Simulation summary

According to GW (G0W0 from r2SCAN), ZrCu₂Se₂S [No. 12] has a calculated VBM–CBM gap of 1.26 eV.
According to r2SCAN+DMFT at 600 K, paramagnetic, inverse spinel Ga₂CoO₄ [No. 74] (r2SCAN+U relaxed structure) has a calculated VBM–CBM gap of 3.00 eV. As measured, Ga2CoO4 (Fd-3m) has an optical gap of 3.55 eV (single crystal, melt-grown bulk, ellipsometry).
According to G0W0 from PBE, Cs2AgInCl6 double perovskite [Fm-3m] (on the r2SCAN+rVV10 structure) has a calculated VBM–CBM gap of 3.01 eV.
According to HSE06, NiLiCs₂Cl₆ [No. 164] has a calculated VBM–CBM gap of 0.48 eV.
According to GW (G0W0 from r2SCAN), half-Heusler SnNiTi has a calculated VBM–CBM gap of 0.62 eV.
According to G0W0 from r2SCAN, BiAgCs₂Cl₆ double perovskite (r2SCAN+rVV10 optimized structure) has a calculated VBM–CBM gap of 3.67 eV. Experiment gives BiAgCs2Cl6 (Fm-3m) an optical gap of 2.61 eV (UV-vis absorption).
At the G0W0 from PBE level, monazite-type CrPbO₄ (r2SCAN-optimized structure) shows a calculated VBM–CBM gap of 3.27 eV. As measured, CrPbO4 (P21/c) has a band gap of 2.3 eV.
At the HSE06 level, VFeNaSe₃ [No. 11] shows a calculated VBM–CBM gap of 0.30 eV.
According to HSE06, Ca₃NS [No. 15] has a calculated VBM–CBM gap of 0.85 eV.
According to G0W0 from PBE, NdVO4 [I41/amd] (on the r2SCAN structure) (remark: 4f levels left out) has a calculated VBM–CBM gap of 4.94 eV. Measurements on it find an optical gap of 3.72 eV (at room temperature, by reflectance and optical absorption, on a single crystal).
According to HSE06, Fe₂SrNaCl₈ [No. 12] has a calculated VBM–CBM gap of 0.37 eV.
At the G0W0 from HSE06 level, CuLaOTe [No. 129] (r2SCAN-optimized structure) shows a calculated VBM–CBM gap of 2.74 eV. In experiments on it, the band gap is 2.31 eV (298 K, bulk sample).
According to GW (G0W0 from HSE06), CuAgGeSe₃ [No. 9] has a calculated VBM–CBM gap of 0.52 eV.
At the HSE06 level, Ce₃Na₅Se₈ [No. 166] shows a calculated VBM–CBM gap of 1.41 eV.
According to r2SCAN+rVV10, Ba₂P [No. 64] has a calculated VBM–CBM gap of 0.00 eV.
According to GW (G0W0 from r2SCAN), 3R-CuLaO₂ has a calculated VBM–CBM gap of 4.20 eV.
At the r2SCAN+rVV10 level, Rb₃Ge₂H₄ [No. 15] shows a calculated VBM–CBM gap of 0.00 eV.
At the HSE06 level, MoIrSe₄ [No. 1] shows a calculated VBM–CBM gap of 1.29 eV.
At the GW (G0W0 from r2SCAN) level, SrCuScTe3 [Cmcm] shows a calculated VBM–CBM gap of 1.24 eV.
At the HSE06 level, a randomly substituted solid solution of BaCo₀.₇₅Mg₀.₂₅F₄ [No. 9] shows a calculated VBM–CBM gap of 5.13 eV.
According to HSE06, Cs₂N₂F [No. 12] has a calculated VBM–CBM gap of 1.06 eV.
At the r2SCAN+U level, PdCo₂Na₃O₆ [No. 5] shows a calculated VBM–CBM gap of 1.62 eV.
At the GW (G0W0 from r2SCAN) level, BiInNi₂Hf₂ [No. 122] shows a calculated VBM–CBM gap of 0.50 eV.
According to HSE06, K2N2F [C2/m] has a calculated VBM–CBM gap of 1.33 eV.
According to GW (G0W0 from r2SCAN), AgBaP [No. 194] has a calculated VBM–CBM gap of 0.90 eV.
At the r2SCAN+rVV10 level, OsAgRbCl₆ [No. 1] shows a calculated VBM–CBM gap of 0.24 eV.
At the GW (G0W0 from r2SCAN) level, Cu2Ga2SeS3 [C2] shows a calculated VBM–CBM gap of 1.93 eV. As measured, CuGaS1.5Se0.5 (alloy, I-42d) has an optical gap of 2.14 eV (absorption).
At the G0W0 from r2SCAN, plus r2SCAN's shift by spin-orbit coupling level, Pb₂VO₈Se₂Cl [No. 4] (r2SCAN-optimized structure) shows a calculated VBM–CBM gap of 3.03 eV. Measurements on Pb2VO8Se2Cl (monoclinic) find a band gap of 2.41 eV.
At the GW (G0W0 from r2SCAN) level, CeHf3O8 [P1] shows a calculated VBM–CBM gap of 3.79 eV.
According to GW (G0W0 from r2SCAN), Ga₃CuP₂Se₂ [No. 115] has a calculated VBM–CBM gap of 1.62 eV.
According to HSE06, Rh₂InBa₃O₉ [No. 194] has a calculated VBM–CBM gap of 0.80 eV.
According to GW (G0W0 from r2SCAN), Cu₂BaS₂ [No. 62] has a calculated VBM–CBM gap of 2.16 eV. Experiment gives it a band gap of 2.3 eV (α).